First-principles data

P (phosphorus) (R-3m)
functional: r2SCAN+D3(BJ)
remark: without LO-TO splitting
ω_max(Γ): 617 1/cm
experiment: P (orthorhombic A17 black phosphorus, Cmce): highest zone-centre phonon 467 cm⁻¹ (Raman)

Lu2PdAg (P4/mmm)
functional: PBEsol
remark: without LO-TO splitting
ω_max(Γ): 129 1/cm

ordered Mg0.5Cd0.5SiAs2 (I-4), [110] axis strained uniaxially by +2.4%
functional: r2SCAN
remark: without LO-TO splitting
ω_max(Γ): 391 1/cm

ordered HgSe0.75Te0.25 (R3m), under biaxial strain of +2.4% in the (11-20) plane
functional: PET-MAD-S 1.6 (machine-learned potential)
remark: without LO-TO splitting
ω_max(Γ): 166 1/cm

zinc-blende ZnO, [001] axis strained by +2.4%, remaining dimensions unchanged
functional: PET-OMAD-S (machine-learned potential)
remark: without LO-TO splitting
ω_max(Γ): 368 1/cm
experiment: ZnO (P63mc): highest zone-centre phonon 552 cm⁻¹ (the silent B1 mode, at 10 K, by inelastic neutron scattering, on a single crystal)

ordered Mg0.5Cd0.5S (P3m1)
functional: CHGNet 0.3.0+D3(BJ) (machine-learned potential)
remark: without LO-TO splitting
ω_max(Γ): 276 1/cm

Hf2ZrAlC4 (Pmmm)
functional: PET-OMAD-S (machine-learned potential)
remark: without LO-TO splitting
ω_max(Γ): 698 1/cm

NbNiSn (F-43m), at 3 GPa
functional: r2SCAN
remark: without LO-TO splitting
ω_max(Γ): 227 1/cm

Ru2RhAl3 (Cmmm)
functional: optB88-vdW
remark: without LO-TO splitting
ω_max(Γ): 328 1/cm

RuSn2 (I4/mcm), under biaxial strain of -1% in the (110) plane
functional: HSE06
remark: without LO-TO splitting
ω_max(Γ): 248 1/cm

Au2Ag2SnSb (I4mm)
functional: SevenNet-l3i5 (machine-learned potential)
remark: without LO-TO splitting
ω_max(Γ): 127 1/cm

SrSeO4 (strontium selenate) (I4_1/a), under biaxial strain of -0.75% in the (001) plane
functional: r2SCAN
remark: without LO-TO splitting
ω_max(Γ): 879 1/cm

ordered Mg1.75Zn0.25Sn (P-43m)
functional: r2SCAN
remark: without LO-TO splitting
ω_max(Γ): 286 1/cm

VSe (vanadium monoselenide) (P6_3/mmc), under biaxial strain of -0.8% in the (0001) plane
functional: MACE-MPA-0 (machine-learned potential)
remark: not the ground state; without LO-TO splitting
ω_max(Γ): 205 1/cm

Nb5Ag (Cmmm), +3% uniaxial strain along [100], other dimensions held
functional: MACE-MPA-0 (machine-learned potential)
remark: without LO-TO splitting
ω_max(Γ): 181 1/cm

RbLi2ScSb2 (P-3m1)
functional: SG4
remark: without LO-TO splitting
ω_max(Γ): 422 1/cm

Hf2NiIr (Fm-3m)
functional: PBEsol
remark: without LO-TO splitting
ω_max(Γ): 152 1/cm

InGaBP3 (P6_3mc), under biaxial strain of -1% in the (0001) plane
functional: PET-OMAD-S (machine-learned potential)
remark: without LO-TO splitting
ω_max(Γ): 686 1/cm

LaLuCu2O2Se2 (P4mm)
functional: r2SCAN+D4
remark: without LO-TO splitting
ω_max(Γ): 498 1/cm

ordered In0.4Ga0.2Al0.4P (I-4m2)
functional: PBEsol
remark: without LO-TO splitting
ω_max(Γ): 434 1/cm

BiSb3Se6 (Pm)
functional: rVV10
remark: without LO-TO splitting
ω_max(Γ): 187 1/cm

Pb3MoO6 (R-3)
functional: PBEsol
remark: without LO-TO splitting
ω_max(Γ): 703 1/cm

MgMnCo2 (P4/mmm), under biaxial strain of -0.75% in the (001) plane
functional: PBEsol
remark: without LO-TO splitting
ω_max(Γ): 306 1/cm

ordered Ge0.25Sn0.625Si0.125 (Cmm2), under biaxial strain of -1.5% in the (001) plane
functional: PBEsol
remark: without LO-TO splitting
ω_max(Γ): 343 1/cm

Pd3Au (I4/mmm), -2.25% biaxial strain in the (100) plane, other dimensions held
functional: r2SCAN
remark: without LO-TO splitting
ω_max(Γ): 226 1/cm

CsCdSb (P6_3/mmc)
functional: MACE-MPA-0+D3(BJ) (machine-learned potential)
remark: without LO-TO splitting
ω_max(Γ): 160 1/cm

HfTaW2Si2 (Fmm2)
functional: PBEsol
remark: without LO-TO splitting
ω_max(Γ): 452 1/cm

Pb5Sn3Se8 (R-3m)
functional: r2SCAN
remark: without LO-TO splitting
ω_max(Γ): 152 1/cm

In4Se3S (Cm)
functional: r2SCAN+D3(BJ)
remark: without LO-TO splitting
ω_max(Γ): 281 1/cm

ordered Cd0.6Hg0.4Se (I-4m2), [100] axis strained uniaxially by +1%
functional: Stillinger-Weber (force field)
remark: without LO-TO splitting
ω_max(Γ): 255 1/cm

Al5N2P2Sb (R3m)
functional: PBEsol
remark: without LO-TO splitting
ω_max(Γ): 696 1/cm

SrAg2SeTe (P3m1)
functional: PET-OMAD-S (machine-learned potential)
remark: without LO-TO splitting
ω_max(Γ): 149 1/cm